First-principles data

[HSE06+D3(BJ)] MgSnO3 (magnesium metastannate) [P2_1/m], +1.5% biaxial strain parallel to (001): calculated bandgap energy = 3.42 eV [measured: MgSnO3 (phase not stated): optical gap 3.38 eV (film, direct allowed, spray-deposited from 1:1 Mg:Sn solution, annealed at 500 C, Tauc plot)]
[PBEsol] Cu2GaBSe4 [I-4]: calculated bandgap energy = 0.92 eV
[rSCAN] TaC (tantalum(IV) carbide) [P-62m]: calculated bandgap energy = 0.00 eV
[LDA] CaMgSi (calcium magnesium silicide) [F-43m]: calculated bandgap energy = 0.67 eV [measured: CaMgSi (Pnma): band gap 0.26 eV (photoemission)]
[r²SCAN+rVV10] GeIBr2 [C2/m]: calculated bandgap energy = 2.41 eV
[HSEsol] La6MoO12 [R-3]: calculated bandgap energy = 3.70 eV
[evGW0@r²SCAN] Sr2Sc2O5 [C2/m], P = 5 GPa: calculated bandgap energy = 5.47 eV
[evGW@r²SCAN] CuGeF6 [P-1], -0.5% biaxial strain parallel to (001): calculated bandgap energy = 9.33 eV